Calculated properties

At the HSE06 hybrid DFT level, OPYZn [#166] shows a theoretical direct gap E$_g$^dir of 2.10 eV and a theoretical electronic band gap E$_g$ with SOC included of 2.02 eV.
According to r2SCAN+rVV10, FMg$_{10}$N$_{13}$P$_4$ [#8] has a bulk modulus B of 148 GPa.
At the r2SCAN+rVV10 level, YO [R-3m] shows a bulk modulus B of 115 GPa.
At the r2SCAN+rVV10 level, O$_5$TeW [#4] shows a total magnetic moment per atom of 0.00 μB/atom.
According to r2SCAN meta-GGA, Ta3Co6Ga2Al [Immm] has an enthalpy of formation of -0.41 eV per atom.
At the r2SCAN meta-GGA level, BiMg$_2$O$_6$V [#63] shows a mass density of 5.07 g/cm³, a formation energy with respect to competing phases of 6 meV atom⁻¹ and a cohesive energy per atom of 5.22 eV per atom. When it is measured, the density is 5.093 g/cm³ (single crystal, calculated from X-ray cell, single-crystal X-ray diffraction).
At the r2SCAN meta-GGA level, AlCo$_3$Zr$_2$ [#212] shows a G of 46 GPa and an elastic modulus (E) of 125 GPa.
At the r2SCAN meta-GGA level, D03 Fe$_3$Ge shows a mass density of 8.40 g/cm³, a formation energy with respect to competing phases of 65 meV atom⁻¹, a cohesive energy per atom of 4.48 eV per atom and a density of states at the Fermi energy of 0.70 per eV per atom.
At the r2SCAN, from the Fermi surface level, AlCo$_2$W [#225] shows a directionally averaged Drude plasma energy of 3.97 eV.
According to r2SCAN meta-GGA, interstitial H in CuGaIr$_4$Ti$_2$ [#123] has an E$_{bind}$ (single H interstitial) of -0.73 eV, a partial atomic volume of a single added H atom of 4.4 Å^3 and a total magnetic moment of the cell with one extra H atom relative to the pristine cell of 0.00 μ_B.
According to r2SCAN meta-GGA, an As$_3$Ni$_4$P$_2$(11$\bar{2}$2) slab [#187] (no spin) has a specific surface energy of 0.87 J/m2.
According to a learned potential, on slabs that it relaxed and DFT didn't, As$_4$Ga$_2$SiZn [#121] has a weighted surface energy ⟨γ⟩ from the Wulff construction (slabs optimised with an ML potential, not with DFT) of 0.94 J/m2, a surface area share of the dominant form in the equilibrium morphology (slabs relaxed by ML potential, not DFT) of 53 %, a flatness of the equilibrium crystal shape from slabs relaxed with a machine-learning potential rather than DFT of 1, a Wulff shape elongation (MLIP-relaxed slabs, no DFT relaxation) of 1.05 and a sphericity of the equilibrium crystal shape from slabs relaxed with a machine-learning potential rather than DFT of 0.94.
At the r2SCAN meta-GGA level, a MoZn$_{12}$(100) slab [#204] shows a specific surface energy of 0.97 J/m2.
According to r2SCAN meta-GGA, a Ni$_3$Pt$_2$Rh(001) slab [#10] has an E$_{ads}$(O) from r2SCAN of 0.86 eV.
At the r2SCAN meta-GGA level, MoRe$_2$Ti [#225] shows a total magnetic moment per atom of 0.00 μB/atom.
According to r2SCAN meta-GGA, Na8La10N2S17 [Cm] has a bulk modulus B of 45 GPa.
At the HSE06 hybrid DFT level, B$_2$LaO$_6$Sc [#148] shows a theoretical direct gap E$_g$^dir of 6.66 eV, a mass density of 4.24 g/cm³ and a formation energy with respect to competing phases of 12 meV atom⁻¹.
At the r2SCAN meta-GGA level, an Al$_2$Cr$_2$O$_9$V$_2$(01$\bar{1}$2) slab [#165] shows a VBM depth below vacuum of 4.21 eV.
At the r2SCANh level, Ag$_{12}$Ge$_5$Hg$_6$PbS$_{24}$ [#1] shows a total magnetic moment per atom of 0.00 μB/atom.
At the r2SCAN meta-GGA level, shandite-type Co$_3$S$_2$Sn$_2$ (remark: the magnetic order is undecided) shows a total magnetic moment per atom of 0.14 μB/atom. When it is measured, the saturation moment per atom is 0.1243 μB (powder, magnetisation).
According to r2SCAN meta-GGA, BaAg2SiO4 [I222] has an enthalpy of formation of -2.02 eV per atom.
According to r2SCAN+rVV10, a neutral vacancy on the Te sublattice in CdMg$_2$Te$_4$Zn [#111] has a vacancy-induced change in total magnetic moment of 0.00 μ_B.
According to r2SCAN meta-GGA, CaO$_5$WZn [#12] has a volume per atom of 16.9 Å³/atom.
According to r2SCAN meta-GGA, Co$_3$Ga$_4$Ni$_4$Zn [#51] (remark: the magnetic order is undecided) has a total magnetic moment per atom of 0.44 μB/atom.
According to r2SCAN+rVV10, an ordered Hg$_{0.75}$Zn$_{0.25}$Se(001) slab [#121] has a VBM depth below vacuum of 5.53 eV.
At the r2SCAN meta-GGA level, GaGeSi$_2$W$_2$ [#39] shows a G of 157 GPa and an elastic modulus (E) of 375 GPa.
According to r2SCAN meta-GGA, Hf$_3$N$_8$Sc$_4$ [#166] has a mass density of 7.59 g/cm³, a cohesive energy per atom of 6.81 eV per atom and a density of states at the Fermi energy of 0.06 per eV per atom.
According to r2SCAN meta-GGA, CuMg2InTe4 [I-42m] has a volume per atom of 32.1 Å³/atom.
According to DFT (r2SCAN), F$_6$MnZn [#148] (start: r²SCAN) has a r²SCAN bandgap before the G₀W₀ correction of 3.01 eV.
At the r2SCAN meta-GGA level, the (01-15) surface of ScNbFe3Ni [R3m] shows a specific surface energy of 2.32 J/m2.
At the r2SCAN meta-GGA level, TaSbO4F2 [C2] shows a bulk modulus B of 49 GPa.
At the r2SCAN meta-GGA level, eulytine (bismuth orthosilicate) shows an enthalpy of formation of -2.18 eV per atom.